Calculations on hcp barium [P6₃/mmc] (starting from the Cmcm structure) with DFT (r2SCAN) yield a volume of 65.9 Å³/atom. As measured, Ba (Im-3m) has a volume of 63.44 Å³/atom (300 K, diffraction).

With DFT-PBEsol, we obtain for rhombohedral RbYIn₂I₆ [R3] a volume of 45.5 Å³/atom.

With DFT (r2SCAN), we obtain for gamma-nickel orthosilicate (biaxial ε∥ = +0.8%, (110) plane) a volume of 9.4 Å³/atom. Experiment gives unstrained Ni2SiO4 (Fd-3m) a volume of 9.30 Å³/atom (296 K, diffraction).

With MACE-MPA-0 (machine-learned potential), we obtain for H4SnNI3 [R3] a volume of 28.4 Å³/atom.

Calculations on rock-salt tin telluride (+2% uniaxial deformation along [110]) with BLYP yield a volume of 36.2 Å³/atom. Measurements on unstrained SnTe (Fm-3m) find a volume of 31.45 Å³/atom (diffraction).

Calculations on orthorhombic Mg₃CdO₄ [Cmmm] (P = 5 GPa) with BEEF-vdW yield a volume of 10.5 Å³/atom.

With DFT-PBEsol, we obtain for orthorhombic In₂Ga₃P₃TeSe₂ [Pmm2] a volume of 24.7 Å³/atom.

Calculations on tetragonal Cd₄ZnTe₅ [I-4m2] with optB88-vdW yield a volume of 34.5 Å³/atom.

Calculations on Ca2VI6 [P-31m] with DFT (LDA) yield a volume of 35.1 Å³/atom.

Calculations on La3Te2S [P-3m1] (at 4 GPa) with SCAN+rVV10 yield a volume of 29.1 Å³/atom.

With PET-OMAD-S (machine-learned potential), we obtain for trigonal In₂Al₄P₅Bi [P3m1] a volume of 23.7 Å³/atom.

Calculations on trigonal ScAl₃N₄ [P3m1] (biaxial ε∥ = +1%, (0001) plane) with DFT-PBEsol yield a volume of 11.5 Å³/atom.